r2SCAN+D3(BJ) gives thallium incorporated on the cadmium sublattice in wurtz-stannite Ag2CdSiS4 (sublattice concentration 1/4) a theoretical largest gap near EF of 1.195 eV and a theoretical HOMO-LUMO energy gap ΔEHL of 0.191 eV. Measurements on undoped Ag2CdSiS4 (Pmn21) find a band gap of 2.56 eV (powder, diffuse reflectance).

DD-r2SCANH predicts that antimony incorporated on the selenium sublattice in monoclinic CrSeI [No. 11] (sublattice concentration 1/8) (remark: doubtful) has a theoretical largest gap near EF of 0.601 eV, a theoretical HOMO-LUMO energy gap ΔEHL of 0.601 eV, a net μ_spin per cell of 23 μ_B and a maximum spin magnetic moment on a single atom of 3.320 μ_B.

DFT-r2SCAN gives Bi substituting for Sn in a sheet of SnTeS4 (1 in 12) a theoretical largest gap near EF of 1.130 eV and a theoretical HOMO-LUMO energy gap ΔEHL of 0.000 eV.

DFT-HSE06 gives a neutral zirconium vacancy (next to 4 S and 2 Se) in a sheet of Zr3S2Se3Te (supercell of 27 atoms) a theoretical largest gap near EF of 1.494 eV and a theoretical HOMO-LUMO energy gap ΔEHL of 1.494 eV.